Computed values

Zn2Mg5O7 in I4/mmm (uniaxial strain ε = +1.2% along [001]) was studied in DFT-PBE, where its lattice constant a equals 3.015 Å, its lattice constant c equals 30.25 Å, its density equals 4.400 g/cm³, its mean distance to the nearest neighbour equals 2.131 Å, its shortest distance from Mg to its first shell of neighbours equals 2.128 Å and its longest distance from Mg to its first shell of neighbours equals 2.157 Å.
Within PET-MAD-S 1.6 (machine-learned potential), HfGe3Si2N8 in Pm is found to have a formation energy of -0.74 eV per atom.
Within DFT-PBEsol, AlYO3 in R32 is found to have an electron effective mass of 0.48 electron masses.
Within PET-MAD-S 1.6+D3(BJ) (machine-learned potential), Al5GaSb3As3 in Pm is found to have a volume of 25.6 Å³ per atom.
GeTiO3 in R-3 was studied in MACE-MPA-0 (machine-learned potential) (remark: without LO-TO splitting), where its highest zone-center phonon equals 654 cm⁻¹.
Within DFT-HSE06, ErRh3C in Pm-3m is found to have a largest spin moment on one atom of 3.004 μB.
TaSbBr in P3m1 was studied in rev-vdW-DF2, where its mean Fermi velocity equals 4.799 10⁵ m/s.
Within PBE+D3(BJ), PbSrAsBr in Pmm2 (remark: doubtful) is found to have an electron effective mass of 0.75 electron masses.
Within DFT-PBE, Zn3Cd2Se4Te in Imm2 (ε_biax = +3% in the (001) plane) is found to have an electron effective mass of 0.06 electron masses.
Within RPBE, Fe in Fm-3m (remark: doubtful) is found to have a volume of 10.4 Å³ per atom. In the lab, it shows a volume of 11.58 Å³/atom (diffraction).
Within DFT-PBEsol, Pt3Cs2S2Se2 in Fmm2 is found to have a hole mass (harmonic mean over directions) of 1.011 m_e.
ZnGeN2 in P3m1 (+0.75% biaxial strain in the (0001) plane) was studied in DFT-PBEsol, where its volume equals 11.7 Å³ per atom. In the lab, unstrained ZnGeN2 (Pna21) shows a volume of 11.40 Å³/atom (diffraction).
Within DFT-PBE, Cd2Co6CN in P4/mmm (remark: doubtful) is found to have a density of states within about 0.2 eV of the Fermi level of 1.030 states/eV per atom.
Within vdW-DF-C09, La2RuBiO6 in R3 (at 7.5 gigapascals) is found to have a volume of 13.7 Å³ per atom.
Within EDIP (force field), Si in Ia-3 is found to have a volume of 18.7 Å³ per atom. As measured, it has a volume of 18.26 Å³/atom (diffraction).
AlGaIn2O6 in R3 (shear strain of +4.5% between the [11-20] and [1-100] directions) was studied in DFT-PBEsol, where its mean distance to the nearest neighbour equals 1.956 Å, its shortest distance from Ga to its first shell of neighbours equals 1.935 Å and its longest distance from Ga to its first shell of neighbours equals 2.103 Å.